DFT results

| Crystal | Symmetry | System | Functional | Remark | Result | expt. |
|---|---|---|---|---|---|---|
| CrVO4-type PVO4 | Cmcm | spins ferromagnetic | HSE06 | - | max. atomic spin moment m$_s$ 1.873 Bohr magnetons | PVO4 (Cmcm): ordered moment = 0.8 μB (for V, at 2 K, by neutron diffraction, on a powder) |
| K2Na4Mn3O6 | C2/c | - | r²SCAN | - | max. atomic spin moment m$_s$ 4.370 Bohr magnetons | - |
| GdCr$_6$Sn$_6$ | Cmmm, #65 | - | PBE+U | - | max. atomic spin moment m$_s$ 6.990 Bohr magnetons | - |
| Sr2FeGaF9 | P21 | - | PBE+U | - | max. atomic spin moment m$_s$ 3.770 Bohr magnetons | - |
| Li$_2$MnNb$_3$O$_8$ | R3m, #160 | - | GGA-PBE | - | max. atomic spin moment m$_s$ 3.466 Bohr magnetons | - |
| Lu$_5$Ni$_2$Cd$_4$ | Pbam, #55 | - | GGA-PBE | - | max. atomic spin moment m$_s$ 0.000 Bohr magnetons | - |
| TiVO$_3$ | R3c, #161 | - | r²SCAN | - | max. atomic spin moment m$_s$ 1.895 Bohr magnetons | - |
| MnP-type FeAs | Pnma | -2.4% biaxial strain in the (010) plane | LDA | doubtful: the smearing may have much effect on the result | max. atomic spin moment m$_s$ 0.539 Bohr magnetons | unstrained FeAs (MnP type, Pnma): ordered moment = 0.5 μB (for Fe, double-helical magnetic order) |
| MnS$_2$ | - | two-dimensional (2D) nanosheet | r²SCAN | not the ground state | max. atomic spin moment m$_s$ 3.015 Bohr magnetons | - |
| NbCrAl | Amm2, #38 | - | GGA-PBE | - | max. atomic spin moment m$_s$ 0.000 Bohr magnetons | - |
| ilmenite-type MnNiO$_3$ | R-3, #148 | biaxially strained by -2.4% in the (11-20) plane | PBE+U | - | max. atomic spin moment m$_s$ 2.890 Bohr magnetons | unstrained MnNiO3 (R-3): ordered moment = 2.2 μB (for Mn, neutron diffraction) |
| KLaMn$_2$O$_6$ | P4/mmm, #123 | FM ordering | r²SCAN | - | max. atomic spin moment m$_s$ 2.750 Bohr magnetons | - |
| YFeO$_3$ | R3c, #161 | - | revPBE | - | max. atomic spin moment m$_s$ 3.715 Bohr magnetons | - |
| MnBi$_2$P$_2$I$_2$ | R-3m, #166 | (0001) in-plane biaxial strain of -1.5%, no out-of-plane cell relaxation | rev-vdW-DF2 | - | max. atomic spin moment m$_s$ 4.018 Bohr magnetons; strain energy 4.019 meV per atom; direction-averaged in-plane stress σ$_{ip}$ (positive for tension) -1.482 GPa | - |
| Hf$_2$WVO$_8$ | Cmmm, #65 | - | HSE06 | - | max. atomic spin moment m$_s$ 2.414 Bohr magnetons | - |
| MnS | Cmc2$_1$, #36 | - | r²SCAN | - | max. atomic spin moment m$_s$ 4.166 Bohr magnetons | MnS (α, Fm-3m): ordered moment = 5 μB (for Mn, low temperature, neutron diffraction) |
| MnNb$_2$O$_6$ | P4$_2$/mnm, #136 | - | GGA-PBE | - | max. atomic spin moment m$_s$ 4.554 Bohr magnetons | - |
| EuAl2Se4 | Cccm | - | PBE+U | - | max. atomic spin moment m$_s$ 6.740 Bohr magnetons | - |
| Li$_4$Co$_3$OF$_8$ | Cm, #8 | - | WC | - | max. atomic spin moment m$_s$ 2.670 Bohr magnetons | - |
| K$_3$NiSn$_4$ | Pmmn, #59 | - | GGA-PBE | - | max. atomic spin moment m$_s$ 0.000 Bohr magnetons | - |
| K$_3$GdO$_3$ | C2/m, #12 | - | PBE+U | - | max. atomic spin moment m$_s$ 6.850 Bohr magnetons | - |
| AgCrTe$_2$ | R3m, #160 | - | LDA | - | max. atomic spin moment m$_s$ 3.433 Bohr magnetons | - |
| Sr$_2$FeO$_3$Cl | P4/nmm, #129 | FM ordering | r²SCAN | - | max. atomic spin moment m$_s$ 3.924 Bohr magnetons | Sr2FeO3Cl (P4/nmm): ordered moment = 3.929 μB (for Fe, 4 K, neutron powder diffraction) |
| Ba$_2$OsGaO$_6$ | Fm-3m, #225 | - | LDA | not the ground state | max. atomic spin moment m$_s$ 1.550 Bohr magnetons | - |
| NaCrSe$_2$ | R-3m, #166 | - | HSE06 | - | max. atomic spin moment m$_s$ 3.145 Bohr magnetons | ordered moment = 2.36 μB (for Cr, powder neutron diffraction) |
| CaMnC2O6 | R-3 | on the lattice of CaMgC2O6 | B3LYP | - | max. atomic spin moment m$_s$ 4.554 Bohr magnetons | - |
| LaCeBr$_6$ | P-6, #174 | -1.5% strain applied along the [0001] axis | PBE+D3 | - | max. atomic spin moment m$_s$ 0.956 Bohr magnetons | - |
| Mn$_3$AlB$_6$O$_{15}$ | R3, #146 | - | r²SCAN | - | max. atomic spin moment m$_s$ 3.810 Bohr magnetons | - |
| K$_2$Co$_2$O$_3$ | P2$_1$/c, #14 | - | PBE+U | - | max. atomic spin moment m$_s$ 2.580 Bohr magnetons | - |
| Co$_3$ZnF$_8$ | P2/m, #10 | - | GGA-PBEsol | - | max. atomic spin moment m$_s$ 2.629 Bohr magnetons | - |
| Li$_3$TlCr$_2$F$_{12}$ | P-3, #147 | - | r²SCAN | - | max. atomic spin moment m$_s$ 2.860 Bohr magnetons | - |
| ordered Ba$_{0.5}$Sr$_{0.5}$VS$_3$ | P-6m2, #187 | - | HSE06 | - | max. atomic spin moment m$_s$ 1.463 Bohr magnetons | - |